Computed values

* Mn2SiO4 [#62]: revPBE+D3 (remark: D3 may have made this false) formation energy -2.03 eV/atom [lab value: formation enthalpy = -413.5 kcal/mol, or -2.562 eV/atom (tephroite, 298 K)]
* alpha-Ti [#194]: vdW-DF3-opt2 volume 16.9 Å³/atom [lab value: volume = 17.64 Å³/atom (diffraction)]
* CaCuP2O7 [#14]: B3LYP calculated least direct gap 4.08 eV
* cubic Laves phase LuAl2 [#227]: DFT (LDA) lattice constant a 7.590 Å [lab value: a = 7.744 Å (powder XRD)]